Calculated properties

Task: estimate the HSEsol result for a 2D slab of PbSb2Te4 (two layers, parallel, Te over a deeper Te).
Answer: electron affinity 4.46 eV

Task: estimate the GGA-PBEsol result for A-type Y2O3 (P-3m1).
Answer: volume 13.2 Å³ per atom
In experiments on Y2O3 (Ia-3), the volume is 14.87 Å³/atom (diffraction).